Calculations on WFeN2 (P-6m2, #187) (+1.5% [11-20]/[0001] shear strain) with DFT-PBEsol yield a net magnetization of 0.00 Bohr magnetons per atom.

With DFT-PBE, we obtain for Au8HfBaSb4 (C2/m, #12) a density of states within about 0.4 eV of the Fermi energy of 0.420 states/eV per atom.

Calculations on GaIn5As6 (Cm, #8) with SCAN (remark: doubtful: it includes the strain energy of another functional's geometry) yield a ΔH_f of -0.32 eV/atom.

With DFT-PBE, we obtain for Zn4MgO5 (R-3m, #166) a calculated energy gap of 1.20 eV. In experiments on Zn0.8Mg0.2O (alloy, wurtzite, P63mc), the optical gap is 3.75 eV (film, 300 K, nominal composition, Mg fraction 0.1725 by EDX, Tauc plot of absorption).

With HSE06@PBE, we obtain for Ga2TeSe (R3m) (-2% biaxial strain in the (0001) plane) a calculated minimum direct band gap of 1.202 eV. Experimentally, GaTe0.5Se0.5 (alloy, monoclinic, C2/m) has a band gap of 1.8 eV (nanostructure, photoluminescence).

Calculations on Ruddlesden-Popper SnSr2O4 (I4/mmm, #139) with r2SCAN+rVV10 yield a m_h* (harmonic average over directions) of 1.374 mₑ.

Calculations on In2ScYN4 (R-3m, #166) (33% unlike-species pairs, R-3m ordering) with DFT-PBEsol yield a m_h* (harmonic average over directions) of 0.422 mₑ and a relative energy E_rel (reference: R3m ordering) of 0.296 meV atom⁻¹.

With DFT-PBE, we obtain for TiHfGe2Si2 (F222, #22) (-1.6% (010) biaxial strain) a d_max from Ti to its first coordination shell of 2.958 angstrom and a lattice strain Δd/d_0 of the (010) planes of 0.486 %.

Calculations on V2WMo2C5 (R-3m) with DFT-PBEsol yield a ΔH_f of -0.14 eV/atom.

With DFT-PBEsol, we obtain for Bi2Ag2Au (Cmce, #64) a V/N of 22.5 Å³ per atom.

With HSE06@PBE, we obtain for luzonite Ga3AlAs4 a calculated energy gap of 1.55 eV. Measurements on Ga0.75Al0.25As (alloy, F-43m) find a band gap of 1.81 eV (film, 300 K, direct, reflectivity).

With DFT-PBEsol, we obtain for TiZrPbSrO6 (P4mm, #99) (uniaxial [001] strain of -1.5%) an a of 4.005 angstrom, a unit-cell parameter c of 8.166 angstrom, a mass per unit volume of 6.717 g/cm³, an average nearest-neighbor distance of 2.086 angstrom, a d_min(Ti–first shell) of 1.786 angstrom and a d_max from Ti to its first coordination shell of 2.069 angstrom.

Calculations on PdK2Cl4 (P4/mmm, #123) with TPSS yield a calculated energy gap of 1.69 eV. Measurements on it find an optical gap of 1.83 eV (single crystal, 8 K, optical absorption).

With DFT-PBEsol, we obtain for Mo (Im-3m) a V/N of 15.3 Å³ per atom. In experiments on it, the volume is 15.59 Å³/atom (diffraction).

With PET-OMat-S (machine-learned potential), we obtain for Ga2NiGd (Cmmm, #65) (remark: without LO-TO splitting) a highest-frequency Γ mode without LO–TO splitting of 269 1/cm.

Calculations on Ba2Au3Sb3O8 (R32) with SevenNet-0 (machine-learned potential) yield a V/N of 17.0 Å³ per atom.

With DFT-PBEsol, we obtain for FePd3 (Pm-3m, #221) (keeping the Ni3Fe lattice) a C12 of 609.3 GPa, a C44 of 308.0 GPa, a max. atomic spin moment m_s of 2.760 μ_B, a Poisson's ratio (Voigt–Reuss–Hill average) of 0.364, a longitudinal sound velocity v_l (polycrystalline) of 8.052 km s⁻¹ and a shear sound speed (polycrystalline) of 3.719 km s⁻¹. Experimentally, unstrained FePd3 (Cu3Au type, Pm-3m) has an ordered moment of 2.73 μB (for Fe, 300 K, neutron diffraction and magnetization).

With DFT (r2SCAN), we obtain for AlN (F-43m, #216) (+2% biaxial (111) strain at constant perpendicular cell length) an energy relative to the unstrained structure of 13.74 meV atom⁻¹ and an average in-plane stress (σ_xx + σ_yy)/2 (tensile > 0) of 10.12 GPa.

With PW91, we obtain for Sn2LaKO6 (P4/mmm, #123) (at 5 GPa) a calculated minimum direct band gap of 2.103 eV.

With PET-OMat-S (machine-learned potential), we obtain for EuGeN2 (P3m1, #156) (+2% biaxial (0001) strain at constant perpendicular cell length) an energy relative to the unstrained structure of 6.494 meV atom⁻¹ and an average in-plane stress (σ_xx + σ_yy)/2 (tensile > 0) of 2.977 GPa.

With DFT-PBEsol, we obtain for Pb5STe4 (I4/mmm) (remark: doubtful: the gap is so narrow that the bands may be inverted) a CBM effective mass of 0.16 mₑ.

With DFT (r2SCAN), we obtain for Ge13Si (R3m, #160) (-1.5% (10-10) biaxial strain) an energy relative to the unstrained structure of 5.773 meV atom⁻¹ and an average in-plane stress (σ_xx + σ_yy)/2 (tensile > 0) of -2.758 GPa.

Calculations on PtTiSi2 (Pmmm, #47) with DFT-PBEsol yield a ΔH_f of -0.65 eV/atom.

Calculations on Ga3InO6 (R-3, #148) (12% unlike-species pairs, R-3 ordering) with SevenNet-l3i5 (machine-learned potential) yield a relative energy E_rel (reference: R3 ordering) of 2.546 meV atom⁻¹.